Calculated properties

Sn2WCrS8 (Pmm2) by DFT (LDA) (remark: doubtful: the cells may differ in a second way, such as a distortion that only some of them made, so their differences needn't come from the stated change) → volume per atom 19 A^3/atom
Al$_4$P$_3$As (Cm), [010] axis strained uniaxially by -1.2% by GFN1-xTB (tight binding) → volume per atom 21 A^3/atom
ScRh$_3$Co$_3$P$_4$ (P-6m2) by DFT-PBE → volume per atom 13 A^3/atom
PI$_3$ (P6$_3$) by PET-OMat-S+D3(BJ) (machine-learned potential) → volume per atom 39 A^3/atom
PbZrO$_3$ (P4mm) by DFT (LDA) → volume per atom 14 A^3/atom; vs measured: PbZrO3 (Pbam): volume 14.27 Å³/atom (100 K, diffraction)
TiCrN$_2$ (P4/mmm), biaxially strained by +1.2% in the (110) plane by DFT-PBEsol → volume per atom 9 A^3/atom
A15 Cr$_3$Ge, biaxially strained by +2% in the (001) plane by DFT-PBE → volume per atom 12 A^3/atom
PbGe (P6$_3$mc) by PW91 → volume per atom 34 A^3/atom